MoAl$_5$ [P6$_3$22], neutral Va$_{Mo}$, supercell size: 48 atoms | AM05 | mean density of states in a window of roughly ±0.4 eV centred on E$_F$ 0.245 states/eV per atom
reidite (ZrSiO4) [I41/a], (001) surface, 8.0 Å film | RPBE | conduction band minimum below the vacuum level 3.43 eV
LaY2Se3 [Immm] | PET-OMAD-S (machine-learned potential) | K$_0$ 75 GPa
β-mercury(II) sulfide [F$\bar{4}$3m], neutral S$_{i}$, supercell size: 32 atoms | HSE06+D3(BJ) | calculated maximum bandgap in the neighbourhood of the Fermi energy 0.504 eV | calculated highest occupied to lowest unoccupied eigenvalue gap 0.504 eV | total magnetization of the cell 0.002 μB | maximum site-projected spin moment 0.000 μB [measured: HgS (F-43m): optical gap = 0.54 eV (film, absorption edge from transmission and reflection)]
HfTaSe$_3$Te [Pm] | optB88-vdW | mean density of states in a window of roughly ±0.4 eV centred on E$_F$ 0.418 states/eV per atom
GaAlN2 [Pmn21], (100) surface, 9.5 Å film | HSE06@PBE | calculated smallest direct gap 3.592 eV
SrNi$_2$Ge$_2$ [I4/mmm], (101) face, film thickness 3.8 Å | DFT-PBEsol | vacuum work function 4.46 eV
hafnium(IV) oxide (HfO$_2$) [P4$_2$/nmc], Y$_{Hf}$, 1 of 8 replaced | DFT-PBEsol | unit-cell edge length a 3.594 Å | cell parameter along the c axis 5.132 Å | average distance from the dopant site to its 4 nearest neighbors 2.276 Å | lattice volume change on a per-atom basis 2.368 %
Mo$_3$Ru$_6$Co [P3m1] | DFT-r2SCAN | mean density of states in a window of roughly ±0.4 eV centred on E$_F$ 0.927 states/eV per atom | spin polarisation in the vicinity of the Fermi level -5.24 % | maximum site-projected spin moment 1.902 μB
MnFeTi2O6 [R3] | DFT-PBEsol (remark: not the ground state) | maximum site-projected spin moment 3.799 μB
NaBiSSe [Pmn2$_1$], (100) face, film thickness 4.2 Å | PBE0@PBE | calculated electronic band gap 2.74 eV
ordered Mg$_{0.25}$Zn$_{0.75}$O [P3m1], (11$\bar{2}$0) face, film thickness 8.2 Å | DFT-PBE | average nearest-neighbor distance 1.940 Å | height difference between the highest and lowest nuclei in the film 6.603 Å | smallest interatomic separation 1.870 Å
TiInO$_3$ [R3c] | DFT-PBE | heat of formation -2.13 eV/atom
cubic dimagnesium silicide | DFT-PBEsol | unit-cell edge length a 6.325 Å | density ρ 2.013 g/cm3 | average nearest-neighbor distance 2.739 Å | smallest interatomic separation 2.739 Å [measured: a = 6.3 Å (C1), density = 1.99 g/cm³ (antifluorite)]
6R-tantalum disulphide | DFT-PBE | mean density of states in a window of roughly ±0.2 eV centred on E$_F$ 0.523 states/eV per atom
In$_2$Ga$_2$BAlAs$_6$ [Cm] | DFT (LDA) | calculated electronic band gap 0.34 eV
rutile tin(IV) oxide, (100) face, film thickness 12.0 Å | PBE+D3(BJ) | conduction band minimum below the vacuum level 6.65 eV [measured: SnO2 (P42/mnm): electron affinity = 4.8 eV]
TaN, (11-20) film, about 7 Å thick | DFT-PBEsol | vacuum work function 4.47 eV
Ru2Ir [Immm], (100) surface, 6.8 Å film | DFT-PBE | calculated electronic band gap 0.00 eV
Ga$_3$PAsSb [P3m1] | PET-OMAD-S (machine-learned potential) | K$_0$ 61 GPa
ScGaO$_3$ [C2/m] | DFT-PBE | K$_0$ 143 GPa
lanthanum hexaboride (LaB$_6$) [Pm$\bar{3}$m], (111) face, film thickness 7.2 Å | DFT-PBE | calculated electronic band gap 0.00 eV
CdI2-type hafnium(IV) selenide, two-dimensional crystal, 2 ML | r²SCAN+rVV10 | conduction band minimum below the vacuum level 5.00 eV
BaCd$_2$P$_2$ [P$\bar{3}$m1] | SevenNet-0 (machine-learned potential) | volume 26.3 Å3/atom